Computed values

In experiments on Al (Fm-3m), the volume is 16.41 Å³/atom (diffraction). SevenNet-0 (machine-learned potential) predicts that face-centered cubic aluminum has an average volume per atom of 16.5 Å^3/atom. When YS (Fm-3m) is measured, the volume is 20.65 Å³/atom (diffraction). PET-MAD-S 1.6 (machine-learned potential) predicts that rock-salt YS (space group Fm-3m) has an average volume per atom of 21.2 Å^3/atom. PBE+D3(BJ) gives CuScF<sub>2</sub>Cl<sub>2</sub> (space group P4mm) (remark: doubtful) an average volume per atom of 16.6 Å^3/atom. GGA-PBEsol predicts that HfZr3O8 (space group P-42m) (-3% biaxial strain in the (110) plane) has an average volume per atom of 10.7 Å^3/atom. GGA-PBE gives Rb4SeS4 (space group P-43m) an average volume per atom of 35.3 Å^3/atom. MACE-MPA-0 (machine-learned potential) gives SrPt2As2 (space group P4/nmm) (-1.5% biaxial strain in the (001) plane) an average volume per atom of 20.2 Å^3/atom. SevenNet-0 (machine-learned potential) gives ordered NbAs<sub>0.75</sub>P<sub>0.25</sub> (space group P1) (P1 order with 44% unlike pairs) an average volume per atom of 17.6 Å^3/atom. GGA-PBE predicts that SrCaCu<sub>2</sub>Se<sub>4</sub> (space group P4/mmm) (-2.25% biaxial strain in the (100) plane) has an average volume per atom of 23.7 Å^3/atom. r2SCAN+D3(BJ) gives Ga2TeSe (space group P-6m2) (at 1 GPa) an average volume per atom of 26.4 Å^3/atom. GFN1-xTB (tight binding) predicts that AlP (space group P-6m2) (at 2 GPa) has an average volume per atom of 17.7 Å^3/atom. MACE-MPA-0 (machine-learned potential) predicts that CsAlOS (space group Pmm2) has an average volume per atom of 22.9 Å^3/atom. PET-OMAD-S+D3(BJ) (machine-learned potential) predicts that HfWO<sub>5</sub> (space group C2) (at 8 GPa) has an average volume per atom of 11.2 Å^3/atom. GGA-PBEsol gives Ge<sub>2</sub>SiN<sub>4</sub> (space group Pm) an average volume per atom of 12.0 Å^3/atom. r²SCAN predicts that CsSnBr<sub>2</sub>I (space group Amm2) has an average volume per atom of 42.3 Å^3/atom. GGA-PBEsol gives Sc<sub>2</sub>GaAlO<sub>6</sub> (space group Cm) (-0.5% uniaxial strain along [100]) an average volume per atom of 10.5 Å^3/atom. AM05 predicts that Ti<sub>2</sub>PdZn (space group P4/mmm) (-3% biaxial strain in the (001) plane) has an average volume per atom of 14.9 Å^3/atom. GFN1-xTB (tight binding) gives Ge5Si (space group P3m1) (at 0.5 GPa) an average volume per atom of 23.8 Å^3/atom. BLYP predicts that MgZn<sub>5</sub>O<sub>6</sub> (space group Cm) has an average volume per atom of 12.8 Å^3/atom. LAK gives TaNbCN (space group P4/mmm) an average volume per atom of 11.3 Å^3/atom. GGA-PBE gives TmCo₉Sn₄ (space group I4/mcm) an average volume per atom of 15.1 Å^3/atom. PET-MAD-S 1.6 (machine-learned potential) predicts that InGaAlP3 (space group P3m1) has an average volume per atom of 22.1 Å^3/atom. SevenNet-0 (machine-learned potential) gives InLiO (space group P4222) (at 6 GPa) (remark: doubtful: it relaxed to a cell whose proportions differ from the given one's by over 8%) an average volume per atom of 15.1 Å^3/atom. GGA-PBE gives TiSnS (space group P3m1) an average volume per atom of 21.3 Å^3/atom. MACE-MPA-0 (machine-learned potential) gives LiAgCS<sub>3</sub> (space group Cc) an average volume per atom of 19.4 Å^3/atom.